* RbScTe$_{2}$ [R$\bar{3}$m], [1$\bar{1}$00] axis strained uniaxially by +1%: DD-RSH-CAM+SOC calculated smallest direct gap 2.385 eV
* Ag$_{5}$Zn [P4/mmm]: PET-OMAD-S (machine-learned potential) bulk modulus 113 GPa
* Ru$_{2}$WZn [Fm$\bar{3}$m], at 2.5 gigapascals: PBEsol+DMFT largest lasting moment of a d shell in the paramagnet 0.000 μB, largest instantaneous moment of a d shell 1.460 μB, mass enhancement of the quasiparticles 1.065
* Al$_{4}$Ga$_{3}$InLa$_{2}$ [Amm2], uniaxial [001] strain of +1.6%, laterally clamped: r²SCAN (remark: without LO-TO splitting) top optical phonon 278 cm⁻¹
* Au$_{2}$LiNaPb$_{2}$Te$_{4}$ [P2], uniaxial [100] strain of -3%, laterally clamped: DD-r2SCANH calculated band gap 1.39 eV
* Nb3Rh [Pm-3n], -0.75% biaxial strain in the (001) plane: PBEsol volume 16.5 Å³ per atom [observed: unstrained Nb3Rh (Pm-3n): volume 16.73 Å³/atom (diffraction)]
* BPt$_{2}$ [P6$_{3}$/mmc], (0001) in-plane biaxial strain of +2.25%: PBEsol (remark: without LO-TO splitting) top optical phonon 493 cm⁻¹
* Cs2KPdCl5F [Cm]: r²SCAN lowest optical phonon at the zone centre (negative if imaginary) 33.64 cm⁻¹
* CdHg$_{3}$STe$_{3}$ [Amm2], (001) in-plane biaxial strain of +1.6%: PBEsol volume 32.2 Å³ per atom
* CuSn2 [I4/mcm], on the lattice of AgSn2: HSE06 calculated band gap 0.00 eV
* F$_{6}$RhZn [R$\bar{3}$]: PET-OMat-S (machine-learned potential) lowest optical phonon at the zone centre (negative if imaginary) 116.2 cm⁻¹
* AlN$_{2}$Sc [I4$_{1}$/amd], at 8 gigapascals: r²SCAN lowest optical phonon at the zone centre (negative if imaginary) 165.2 cm⁻¹